Q: What does r2SCAN give for Ti$_2$CaLi$_2$N$_4$ (#142)?
A: The E$_f$ is -1.33 eV atom⁻¹.

Q: What does optB88-vdW give for Sn$_2$LiRbP$_2$ (#164)?
A: The magnetic moment per atom is 0.00 Bohr magnetons per atom.

When Ni3P (I-4) is measured, the volume is 10.98 Å³/atom (diffraction).
Q: What does PBEsol give for Ni$_3$P (#146)?
A: The V/N is 10.7 Å³/atom.

Q: What does the Bethe-Salpeter equation (on r2SCAN's bands) give for ZnKCs$_2$H$_5$ (#140)?
A: The BSE-calculated electron–hole binding energy of the lowest-lying spin-singlet exciton is 0.606 eV, the splitting between the lowest singlet and the lowest bright exciton is 0.000 meV, the total oscillator strength f$_{tot}$ of the first bright exciton is 0.27 per nm³ and the oscillator strength f of the lowest-energy bright exciton, maximized over light polarization is 0.8 per nm³.

Task: estimate the r2SCAN result for AlReZr$_2$ (#216).
Answer: V/N 17.9 Å³/atom

Task: estimate the r2SCAN, of the electrons alone, at long wavelengths result for Ac$_2$SrO$_4$ (#122).
Answer: RI 2.076 and optical birefringence 0.005

Task: estimate the r2SCAN+rVV10 result for Zn$_2$Ca$_2$I (#194).
Answer: V/N 27.1 Å³/atom

Q: What does HSE06 give for ZrBrCl (#164)?
A: The computed bandgap is 0.99 eV.

Q: What does r2SCAN give for KS$_2$Cl$_7$ (#2)?
A: The E$_f$ is -0.62 eV atom⁻¹.

Q: What does r2SCAN give for TlLi$_4$ (#87)?
A: The highest Γ-point phonon frequency without LO–TO splitting is 344 1/cm, the min. optical phonon freq. is 144 1/cm and the phonon ω$_{rms}$ is 242 1/cm.

Q: What does r2SCAN+rVV10 give for MoHgO$_4$ (#15)?
A: The magnetic moment per atom is 0.00 Bohr magnetons per atom.

Experimentally, Ba2OTe (P4/nmm) has an optical gap of 3.0 eV (approximate value).
Q: What does HSE06 give for Ba$_2$OTe (#129)?
A: The computed minimum direct band gap is 2.61 eV.

Q: What does HSE06 give for TaO$_2$F (#115)?
A: The V/N is 14.8 Å³/atom.

Q: What does r2SCAN give for CsInW2O8 (P-3)?
A: The magnetic moment per atom is 0.00 Bohr magnetons per atom.

Task: estimate the r2SCAN+D4 result for BiThO3(IO3) (Pbca).
Answer: V/N 14.7 Å³/atom

Task: estimate the r2SCAN result for FePtP4 (P21/c).
Answer: magnetic moment per atom 0.00 Bohr magnetons per atom

Task: estimate the HSE06 result for KICl2 (Pnma).
Answer: computed minimum direct band gap 3.38 eV

Q: What does r2SCAN give for AlHo$_2$Ge$_2$ (#71) (remark: 4f moments left out)?
A: The magnetic moment per atom is 0.00 Bohr magnetons per atom.

Task: estimate the PBE result for BiAuSrLiAs (#129).
Answer: V/N 25.0 Å³/atom

Task: estimate the r2SCAN+rVV10 result for Y$_2$GeN$_2$ (#129).
Answer: largest principal value of the plasma frequency tensor 6.85 eV

Q: What does r2SCAN+rVV10, for the best-conducting or the mean polarisation give for AlGa$_2$Ni$_4$Na$_{11}$ (#115) (wavelength: 555, thickness: 10)?
A: The lowest plasmon resonance energy (max-conductivity or avg. polarization) is 8.32 eV.

Measurements on Na2C2O4 (P21/c) find a volume of 11.71 Å³/atom (140 K, diffraction).
Q: What does r2SCAN give for Na2C2O4 (Fddd)?
A: The V/N is 12.3 Å³/atom.

Task: estimate the r2SCAN result for AlLi$_3$F$_6$ (#146).
Answer: V/N 9.2 Å³/atom

Task: estimate the r2SCAN, for the best-conducting or the mean polarisation result for ordered Rb$_{0.5}$K$_{0.5}$Sn$_2$ (#216) (remark: above a zero of ε1 at 3.88 eV that is too damped to count).
Answer: lowest plasmon resonance energy (max-conductivity or avg. polarization) 11.50 eV

Q: What does r2SCAN give for CaLiF$_3$ (#161)?
A: The E$_f$ is -3.74 eV atom⁻¹.

Task: estimate the r2SCAN result for FeMn$_2$B$_4$ (#71).
Answer: magnetic moment per atom 1.04 Bohr magnetons per atom

Q: What does r2SCAN give for MgLaSiB$_3$ (#139)?
A: The computed bandgap is 0.00 eV.

Task: estimate the PBEsol result for PtZn2 (P4/mmm).
Answer: square-wire resistivity ρ (w = 8 nm, T = 300 K) 13.5 μΩ·cm

Task: estimate the r2SCAN result for IrCuBaS$_3$ (#63).
Answer: V/N 19.7 Å³/atom

Task: estimate the linear response in r2SCAN result for IrThSi (#194).
Answer: electron-phonon coupling constant λ (r2SCAN) 2.46

Task: estimate the HSE06 result for AlBiF$_6$ (#225).
Answer: computed bandgap 7.12 eV

Q: What does anisotropic Eliashberg theory in PBEsol give for Rh$_2$KP$_2$ (#139)?
A: The T$_c$ obtained by solving the anisotropic Eliashberg equations is 0.0 K.